formula	space group	case	functional	result	observed
Ti	Cmmm	Sc substituting for Ti (14-fold site), under +3% of biaxial strain in the (10-10) plane, 1 in 36	r²SCAN	electronic DOS in a window of about ±0.4 eV centered on the Fermi energy 1.023 states/eV per atom	-
Pt3PdSi4	Pmc21	-	DFT-LDA	electronic DOS in a window of about ±0.4 eV centered on the Fermi energy 0.252 states/eV per atom	-
ZrSnSe4	P2/m	-	r²SCAN	electronic DOS in a window of about ±0.4 eV centered on the Fermi energy 0.176 states/eV per atom	-
B27 titanium monosilicide	-	Ge_Si, substituted fraction x = 1/16	GGA-PBE	electronic DOS in a window of about ±0.4 eV centered on the Fermi energy 0.399 states/eV per atom	-
Li3La3Si4	Amm2	-	GGA-PBE	electronic DOS in a window of about ±0.4 eV centered on the Fermi energy 0.636 states/eV per atom	-
NaFe4Sb12	Im-3	-	GGA-PBEsol	electronic DOS in a window of about ±0.4 eV centered on the Fermi energy 0.711 states/eV per atom; spin polarization near the Fermi level -56.79 %; largest local spin magnetic moment μ_spin 0.743 μB	ordered moment 0.25 μB (for Fe)
ordered WGe0.4Si1.6	I4mm	Nb_W (site 5 of 5), x_Nb = 10%	GGA-PBEsol	electronic DOS in a window of about ±0.4 eV centered on the Fermi energy 0.192 states/eV per atom	-
ZrMo2N3	Cmc21	-	BLYP	electronic DOS in a window of about ±0.4 eV centered on the Fermi energy 0.317 states/eV per atom	-
TaNbCN	Pm	Zr_Nb (site 3 of 3), substituted fraction x = 1/6	GGA-PBEsol	electronic DOS in a window of about ±0.4 eV centered on the Fermi energy 0.392 states/eV per atom	-
ZrTiSe4	P2/m	neutral Zr-on-Ti antisite, 24-atom cell	r²SCAN+D3(BJ)	electronic DOS in a window of about ±0.4 eV centered on the Fermi energy 0.164 states/eV per atom	-
SnGe3	P3m1	-	MS2	electronic DOS in a window of about ±0.4 eV centered on the Fermi energy 0.088 states/eV per atom	-
ordered PtGe0.25Si0.75	Pmc21	Pt_i^×, 32 atoms per supercell	GGA-PBEsol	electronic DOS in a window of about ±0.4 eV centered on the Fermi energy 0.253 states/eV per atom	-
MnP-type palladium monosilicide	Pnma	-	GGA-PBE	electronic DOS in a window of about ±0.4 eV centered on the Fermi energy 0.280 states/eV per atom	-
AgCu3As4S4	Pm	-	BLYP	electronic DOS in a window of about ±0.4 eV centered on the Fermi energy 0.072 states/eV per atom	-
SrCaIr3O8	R3m	-	r²SCAN	electronic DOS in a window of about ±0.4 eV centered on the Fermi energy 0.451 states/eV per atom	-
HfZrTi2N4	Cmmm	-	LAK	electronic DOS in a window of about ±0.4 eV centered on the Fermi energy 0.417 states/eV per atom	-